1. rhombohedral CrGa4 [R-3m], chromium-site tungsten, 1 of 5 replaced: PBEsol density of states within about 0.4 eV of the Fermi level 0.242 states/eV per atom
2. Mg3NiO4 [Cmmm]: PBEsol mean electron effective mass 1.19 m_e
3. trigonal CaMg5P4 [P-3m1], (11-20) slab, thickness t = 6.3 Å: BEEF-vdW theoretical smallest direct gap 0.978 eV
4. monoclinic Mg7YZn5 [Cm], neutral magnesium vacancy (next to 6 Mg, 2 Y and 4 Zn), 26-atom simulation cell, with respect to the elemental phases: SevenNet-0 (machine-learned potential) formation energy 0.33 eV
5. ZnIr2Sn2 [P-3m1], neutral C interstitial, 30-atom cell: LDA density of states within about 0.4 eV of the Fermi level 0.321 states/eV per atom
6. orthorhombic hafnium(IV) oxide (HfO2) [Pmn21], (100) slab, thickness t = 5.1 Å: HSE12s theoretical smallest direct gap 4.516 eV; vs experimental value: bulk HfO2 (monoclinic, P21/c): smallest direct gap = 5.61 eV (powder, 300 K, diffuse reflectance)
7. BaLa2Se3 [P-3m1], (10-10) surface, 11.3 Å film: HSE06 work function 3.38 eV
8. triclinic SrAu2SnSeS3 [P1]: HSE06 (remark: doubtful: it includes the strain energy of another functional's geometry) energy of mixing from SrAu2SnSe4 and SrAu2SnS4 in the I222 structure -0.304 meV/atom
9. tetragonal Fe2CrCSn [P4/mmm], chromium-site manganese, doped with 16.7% manganese: LDA density of states within about 0.4 eV of the Fermi level 0.986 states/eV per atom, spin polarisation near the Fermi level -21.86 %, net spin moment of the cell 15.58 μB, largest spin moment on one atom 1.494 μB
10. Heusler Co2FeSi: OFR2 net magnetic moment 1.42 μB/atom; vs experimental value: saturation moment per atom = 1.5 μB (L2_1, 5 K, bulk, prepared at 1000 C)
11. trigonal AlAsSiS [P3m1], 2D form, number of layers: 3: HSE06+D3 cleavage energy 0.25 J/m2
12. In4GaAsSb4 [I-4m2], (100) surface, 6.7 Å film: PBEsol (remark: doubtful) work function 4.55 eV
13. tetragonal Li2Cd2Ti [P4/m]: PBEsol volume 17.4 Å³/atom
14. rhombohedral VSnO2 [R-3m], tin-site bismuth, 1 of 7 replaced: r2SCAN+rVV10 (remark: doubtful: the run may have ended in a false, metastable or unconverged electronic or spin state) density of states within about 0.4 eV of the Fermi level 0.445 states/eV per atom, spin polarisation near the Fermi level 73.07 %, net spin moment of the cell 13.73 μB, largest spin moment on one atom 1.676 μB
15. orthorhombic ordered Sc0.5In0.25Al0.25N [Cmmm], scandium-site cadmium, 1 of 8 replaced: HSE06 (remark: doubtful: it includes the strain energy of another functional's geometry) substitution energy 7.45 eV
16. trigonal Sr6Rh2Ag [P-31m]: r2SCAN lattice constant a 7.471 Å, lattice constant c 7.245 Å, density 3.981 g/cm³, mean distance to the nearest neighbour 2.978 Å, shortest distance between two atoms 2.941 Å
17. tetragonal TiPdNiAu [I-4m2]: PET-OMat-S (machine-learned potential) elastic constant C44 85.79 GPa, Poisson's ratio (Hill average) 0.343, longitudinal speed of sound in a polycrystal 4.682 km/s, transverse speed of sound in a polycrystal 2.289 km/s, elastic Debye temperature 312.7 K
18. rhombohedral CoCu2Al [R3m], (11-20) slab, thickness t = 6.5 Å: PBEsol work function 4.40 eV
19. rhombohedral PrTlTe2 [R-3m]: PBEsol volume 34.7 Å³/atom
20. Bi2SiO5 [Cmc21], Sb substituting for Si, 1 in 4: r2SCAN+D3(BJ)-ATM net spin moment of the cell 1 μB, largest spin moment on one atom 0.187 μB
21. rock salt cerium monoxide, (001) slab, thickness t = 12.3 Å: SCAN+rVV10 density of states within about 0.2 eV of the Fermi level 1.408 states/eV per atom
22. tetragonal Ba2InO4 [I4/mmm]: LDA elastic constant C33 185.8 GPa, elastic constant C44 39.46 GPa, Poisson's ratio (Hill average) 0.298, longitudinal speed of sound in a polycrystal 4.989 km/s, transverse speed of sound in a polycrystal 2.674 km/s, elastic Debye temperature 350.2 K
23. monoclinic ordered W0.5Mo0.5S1.75Te0.25 [Pm], tellurium-site iodine, 1 of 4 replaced: HSE06+D3(BJ) theoretical widest gap near the Fermi level 1.150 eV, theoretical gap between filled and empty levels 0.000 eV
24. A15 elemental chromium, substitutional lutetium impurity (14-fold site), doped with 12.5% lutetium: r2SCAN lattice constant a 4.680 Å, mean distance from the doped site to its 14 nearest neighbours 2.742 Å
25. orthorhombic cadmium(II) telluride (CdTe) [Pbca], (100) slab, thickness t = 7.8 Å: r2SCAN ionization energy 5.68 eV; vs experimental value: CdTe (F-43m): ionisation energy = 5.8 eV
26. trigonal IrGe4 [P3121], iridium-site scandium, 1 of 6 replaced: rev-vdW-DF2 (remark: doubtful: it includes the strain energy of another functional's geometry) substitution energy 1.12 eV
27. KTaO3 [C2/m], Hf substituting for Ta, 1 in 6: r2SCAN (remark: doubtful: two programs disagree under PBEsol) substitution energy 1.08 eV
28. ZrSi2 [C2/c], In substituting for Si (next to 4 Si and 4 Zr), 1 in 20: r2SCAN lattice constant a 3.715 Å, lattice constant b 14.93 Å, lattice constant c 3.682 Å, mean distance from the doped site to its 8 nearest neighbours 2.814 Å, change in volume per atom 1.567 %
29. vanadium(IV) selenide (VSe2), selenium-site iodine in a sheet, doped with 7.14% iodine: HLE16 net spin moment of the cell 8 μB, largest spin moment on one atom 2.318 μB
30. RuCuAl4 [P4/mmm], (101) surface, 13.4 Å film: PBEsol mean distance to the nearest neighbour 2.469 Å, distance between the film's outermost nuclei 11.34 Å, shortest distance between two atoms 2.411 Å
31. rhombohedral Co2Pd3Ni2 [R3m], cobalt-site copper (next to 6 Co and 6 Pd), doped with 25% copper: rev-vdW-DF2 density of states within about 0.4 eV of the Fermi level 1.228 states/eV per atom, spin polarisation near the Fermi level -54.74 %, net spin moment of the cell 9.424 μB, largest spin moment on one atom 1.892 μB
32. orthorhombic ScZr4In [Cmmm], (010) slab, thickness t = 21.2 Å: optB86b-vdW (remark: doubtful: it includes the strain energy of another functional's geometry) surface energy 2.06 J/m2